compound  space group  theory  volume [Å³/atom]  lab value
Hf3ZrIr4Sn4  Pm  DFT (PBEsol)  19  -
Ca1 O1  -  DFT (r2SCAN)  14  volume 13.94 Å³/atom (298 K, diffraction)
As2 Co1 Ir1 Ti2  P4̄m2  DFT-LDA  15  -
tetragonal CsAuBr₃ perovskite  I4/mmm  DFT (PBEsol)  33  -